How well do first-principles methods describe AuCu3-type YbPd3?

Volume. Calculations give 15.96 Å³/atom with OFR2, 17.09 Å³/atom with PET-OMat-S (machine-learned potential), 16.48 Å³/atom with GGA-PBEsol, 15.31 Å³/atom with LDA, 17.51 Å³/atom with HSE and 16.92 Å³/atom with r²SCAN. In the lab it is 16.66 Å³/atom (diffraction).